First-principles data

| compound | symmetry | system | method | calculated smallest valence-to-conduction band gap at the same k-point [eV] | experiment |
|---|---|---|---|---|---|
| CdPo | F-43m, #216 | (110)-oriented surface, d_slab = 9.5 Å | N12-SX | 1.354 | - |
| LiAlSe2 (lithium aluminum selenide) | I-42d, #122 | (110)-oriented surface, d_slab = 4.1 Å | HSE06 | 4.215 | bulk LiAlSe2 (Pna21): band gap = 3.6 eV (powder, optical band gap) |